DFT results

Crystal; Symmetry; System; Method; Remark; Result; experimental value
Cd₂GeZnO₄; Amm2, No. 38; under 6 GPa; DFT-LDA; -; calculated smallest direct gap 2.556 eV; -
Rb₃FeO₃; C2/m, No. 12; -; PBE+U; -; formation enthalpy -1.60 eV atom⁻¹; -
GeO (germanium monoxide); -; 2D form; HSEsol; -; EA 3.15 eV; -
YGaN₂; Cm, No. 8; -; DFT (PBEsol); -; average volume per atom 14.2 Å3/atom; -
rhombohedral double perovskite Ba₂BiTaO₆; -; -; RPBE; -; calculated smallest direct gap 2.711 eV; Ba2BiTaO6 (R-3): band gap = 3.2 eV (film, 40 nm, optical absorption)
BeGa2P2S; P-6m2; -; SevenNet-0 (machine-learned potential); without LO-TO splitting; highest optical phonon frequency at Γ 880 cm^-1; -
GeBi₃SbTe₇; P3m1, No. 156; biaxially strained by +1.2% in the (0001) plane; r2SCAN+rVV10; -; electron effective mass m* 0.15 m₀; -
GaBAs₂; R3m, No. 160; -; HSE06@PBE; -; calculated smallest direct gap 0.895 eV; -
Ge8Si7C; Cm; -2.4% uniaxial strain along [001], other dimensions held; DFT-LDA; -; "DOS within ~0.4 eV of EF 0.083 states/eV per atom; strain energy per atom 6.100 meV/atom; σ_uniaxial (tensile > 0) -4.142 GPa"; -
Li₂TaNbO₆; R-3, No. 148; biaxially strained by -0.8% in the (0001) plane; HSE06@PBE; -; calculated smallest direct gap 4.974 eV; -
Zr₃Si₃N₈; R3, No. 146; +1.6% [0001] uniaxial strain, lateral dimensions fixed; TPSS; -; calculated smallest direct gap 2.473 eV; -
Ni₂MnGa; Fm-3m, No. 225; -; DFT (PBEsol); doubtful: it includes the strain energy of another functional's geometry; formation enthalpy -0.26 eV atom⁻¹; formation enthalpy = -119 kJ/mol, or -0.309 eV per atom (give or take 0.04, by high-temperature direct reaction calorimetry)